Computed values

formula	symmetry	case	method	result	experiment
(PH4)(HF2)	Cmme	-	r2SCAN+D4	density 1.58 g/cm³; energy above competing phases 41 meV/atom	-
colquiriite-type LiSrGaF6	-	-	DFT (PBE)	volume 13.8 Å³ per atom	-
RbGd2F7	C2/m	-	DFT (PBE)	volume 18.5 Å³ per atom	-
PbThO3	Pm-3m	start: r²SCAN	GW (G₀W₀@r2SCAN)	computed band gap 1.91 eV	-
ScBe5	P6/mmm	-	DFT (r2SCAN)	net moment 0.00 μB per atom	-
KFeCl4 (potassium tetrachloridoferrate(III))	P2_1/m	-	r2SCAN+U+rVV10	volume 27.9 Å³ per atom	KFeCl4 (P21): volume = 29.37 Å³/atom (293 K, diffraction)
Sr2Tl3Bi3	Fmmm	-	DFT (r2SCAN)	density 9.16 g/cm³; energy above competing phases 38 meV/atom; cohesive energy 2.57 eV/atom; states at Fermi level 0.42 per eV per atom	-
Fe3Ge	Fm-3m	-	DFT (r2SCAN)	largest atomic moment 2.71 μB; magnetisation 1.76 T; size of the spin polarisation at Fermi level 47 %; lead of parallel spins over the best other order 96 meV per magnetic atom	saturation moment per atom = 1.323 μB (saturation magnetisation); Fe3Ge (Pm-3m): ordered moment = 2.2 μB (for Fe, magnetization and Mossbauer spectroscopy)
UNpO6	Fm-3m	-	DFT (r2SCAN)	volume 17.5 Å³ per atom	-
CsCl-type ScAl	-	-	the RPA on formation and cohesion (on PBEsol's orbitals)	formation energy by the RPA -0.46 eV per atom; cohesive energy by the RPA 3.87 eV per atom	-
Cr(SO4)Cl	C2/c	-	r2SCAN+U	density 3.20 g/cm³	-
Li6Cu2Zn3O8	Pmm2	-	DFT (r2SCAN)	volume 9.9 Å³ per atom	-
Ta3Ni3B2P	P-62m	-	DFT (PBE)	energy of formation -0.63 eV per atom	-
LuMnNi4	P6_3mc	-	DFT (r2SCAN)	density 9.71 g/cm³; energy above competing phases 26 meV/atom; cohesive energy 4.70 eV/atom; states at Fermi level 0.89 per eV per atom	-
Li2CrMoF8	Cmmm	-	DFT (PBE)	largest atomic moment 2.33 μB; magnetisation 0.00 T; lead of parallel spins over the best other order -11 meV per magnetic atom	-
Ba2LaRuO6	P1	-	DFT (r2SCAN)	net moment 0.00 μB per atom	-
KAgF2	P4/mmm	-	hybrid DFT (HSE06)	computed band gap 3.32 eV	-
vacancy-ordered double perovskite rubidium hexachlorotitanate(IV)	Fm-3m	-	r2SCAN+rVV10	volume 26.5 Å³ per atom	volume = 27.13 Å³/atom (diffraction)
TiNi4As2	P4_2/mnm	-	DFT (r2SCAN)	volume 12.6 Å³ per atom	-
RbAuBr3	C2/m	-	r2SCAN+rVV10	density 5.33 g/cm³; energy above competing phases -8 meV/atom; cohesive energy 2.76 eV/atom	-
LiNbO3-type PbZnO3	R3c	-	r2SCANh	volume 12.1 Å³ per atom	-
V2MnSi6	C222	-	DFT (r2SCAN)	largest atomic moment 1.18 μB; magnetisation 0.10 T; size of the spin polarisation at Fermi level 83 %; lead of parallel spins over the best other order 21 meV per magnetic atom	-
Ba3NiO4	I4/mmm	-	r2SCAN+U	density 5.78 g/cm³; energy above competing phases 187 meV/atom	-
LiFeO2 (lithium iron dioxide)	P4/mmm	-	r2SCAN+U, from the elastic constants	longitudinal sound speed of a polycrystal 8.71 km/s; shear sound speed of a polycrystal 5.14 km/s; Debye temperature from the elastic constants 817 K	LiFeO2 (alloy, Fm-3m): Debye temperature = 592 K (calorimetric, T³ term of low-temperature heat capacity)
MnFe4Al8	I-42m	-	DFT (r2SCAN)	net moment 0.00 μB per atom	-
FeNbI6	C2	-	r2SCAN+U	volume 39.2 Å³ per atom	-
LaAgBiSb	P4/nmm	-	DFT (r2SCAN)	volume 27.8 Å³ per atom	-
Ac2MgS4	I-42d	-	DFT (r2SCAN)	energy of formation -2.17 eV per atom	-
NaBeP	P4/nmm	-	DFT (r2SCAN)	static permittivity 11.9	-
cubic zinc fluorozirconate	-	-	hybrid DFT (HSE06)	computed least direct gap 8.86 eV; density 3.41 g/cm³; energy above competing phases -33 meV/atom	-
Ca3UN4	I4/mmm	-	DFT (r2SCAN)	density 5.84 g/cm³; cohesive energy 5.36 eV/atom	-
TlCuCrF6	C2/c	-	r2SCAN+rVV10	volume 14.5 Å³ per atom	-